First-principles data

When SnC in P4_2/mnm (+0.5% [001] uniaxial strain) is calculated with rev-vdW-DF2, the mean atomic volume is 17.1 Å3/atom.
We ran LDA on MgYScHfO6 in R3 ((0001) biaxial strain, ε = -3.6%) and found that its mean atomic volume is 11.2 Å3/atom.
When CaYPtGa in Amm2 is calculated with r2SCAN-L, the mean atomic volume is 23.5 Å3/atom.
When K6S2Se in I4/mmm is calculated with optB88-vdW, the mean atomic volume is 34.7 Å3/atom.
When Pb4SnS3Se2 in Imm2 (-1% biaxial strain in the (100) plane) is calculated with PBEsol, the mean atomic volume is 26.1 Å3/atom.
We ran SCAN+rVV10 on AlVO4 in F-43m (under 4.5 GPa) and found that its mean atomic volume is 20.1 Å3/atom.
In experiments on Ag3Sn (Pmmn), the volume is 18.49 Å³/atom (diffraction). When Ag3Sn in Pmm2 is calculated with PET-MAD-S 1.6 (machine-learned potential), the mean atomic volume is 19.0 Å3/atom.
We ran PET-OMAD-S (machine-learned potential) on GaAl3As4 in Pm and found that its mean atomic volume is 22.9 Å3/atom.
When HfZr2Pt3Sn3 in Amm2 is calculated with HSE06, the mean atomic volume is 19.7 Å3/atom.
We ran MACE-MPA-0 (machine-learned potential) on Mg4GeSe3S2 in Cm and found that its mean atomic volume is 20.3 Å3/atom.
We ran vdW-DF2 on ordered Zn0.75Cd0.25S0.25Se0.25Te0.5 in Cm and found that its mean atomic volume is 29.3 Å3/atom.
We ran LDA on NbMoN in P4/nmm ((001) biaxial strain, ε = +1%) and found that its mean atomic volume is 12.3 Å3/atom.
We ran PBEsol on ordered AuAlS1.5Se0.5 in C2 and found that its mean atomic volume is 20.8 Å3/atom.
We ran HSE03 on ScMnNi4 in F-43m and found that its mean atomic volume is 13.0 Å3/atom.
When AgGa2AsSe2 in I-4m2 is calculated with PBEsol, the mean atomic volume is 23.8 Å3/atom.
We ran SevenNet-l3i5 (machine-learned potential) on SnFe3Ge2 in P6/mmm and found that its mean atomic volume is 15.4 Å3/atom.
We ran r²SCAN on InAl2N3 in P3m1 ((10-10) biaxial strain, ε = +1.5%) and found that its mean atomic volume is 12.3 Å3/atom.
We ran rev-vdW-DF2 on Cd6MgS7 in R3m and found that its mean atomic volume is 25.6 Å3/atom.
When half-Heusler LiZnAs in F-43m is calculated with LDA, the mean atomic volume is 16.3 Å3/atom.
When LaYRu2Co2B4 in C222 (+1.5% [100] uniaxial strain) is calculated with CHGNet 0.3.0 (machine-learned potential), the mean atomic volume is 13.6 Å3/atom.
We ran rMS-RPBEl on TaAu in P4/nmm (4/4 SL) and found that its mean atomic volume is 17.4 Å3/atom.
Experiment gives SrGa2O4 (P21/c) a volume of 14.42 Å³/atom (diffraction). When SrGa2O4 in P21 is calculated with MACE-MPA-0 (machine-learned potential), the mean atomic volume is 15.2 Å3/atom.
When LaSc2Mg3 in P4/mmm is calculated with PET-OMat-S (machine-learned potential) (remark: doubtful: it relaxed to a cell whose proportions differ from the given one's by over 8%), the mean atomic volume is 25.8 Å3/atom.
When ZrIr2Ga in I4/mmm is calculated with MACE-MPA-0 (machine-learned potential), the mean atomic volume is 16.0 Å3/atom.